First-principles data

DFT-LDA predicts that ZrNbSiGe [Pmm2] (at 3 GPa) has a volume of 16.5 Å³ per atom. PET-MAD-S 1.6 (machine-learned potential) gives Ir<sub>3</sub>Te<sub>5</sub>Se [Cm] a volume of 23.6 Å³ per atom. In the lab, unstrained CsPbBr3 (Pm-3m) shows a volume of 40.45 Å³/atom (diffraction). PBE+D3(BJ) predicts that cubic caesium lead bromide (-1.5% uniaxial strain along [110]) has a volume of 41.8 Å³ per atom. In experiments on Si3N4 (P63/m), the volume is 10.40 Å³/atom (295 K, diffraction). vdW-DF predicts that β-trisilicon tetranitride [P6<sub>3</sub>/m] (started as P63/m) has a volume of 10.9 Å³ per atom. When unstrained KAuS (Cmcm) is measured, the volume is 26.89 Å³/atom (diffraction). SevenNet-0 (machine-learned potential) gives KAuS [Cmcm] (-1.6% uniaxial strain along [001]) (remark: doubtful: it relaxed to a cell whose proportions differ from the given one's by over 8%) a volume of 29.9 Å³ per atom. PET-OMAD-S (machine-learned potential) predicts that Zr<sub>4</sub>HfO<sub>10</sub> [Immm] (at 3 GPa) has a volume of 10.6 Å³ per atom. GGA-PBEsol gives HfZr2TiO8 [R3m] a volume of 10.3 Å³ per atom. r²SCAN gives WTaCN [Pm] (+3% biaxial strain in the (001) plane) a volume of 11.2 Å³ per atom. GGA-PBEsol predicts that Hf<sub>2</sub>Ti<sub>2</sub>C<sub>3</sub>N [R-3m] has a volume of 10.9 Å³ per atom. In the lab, ZnO (P63mc) at ambient pressure shows a volume of 11.90 Å³/atom (293 K, diffraction). GGA-PBEsol gives zinc monoxide (at 8 GPa) a volume of 11.3 Å³ per atom. DFT-LDA predicts that AuInSn [Cm] (+2% biaxial strain in the (001) plane) has a volume of 23.6 Å³ per atom. GFN1-xTB (tight binding) gives SnSi3C2Ge2 [P3m1] a volume of 17.5 Å³ per atom.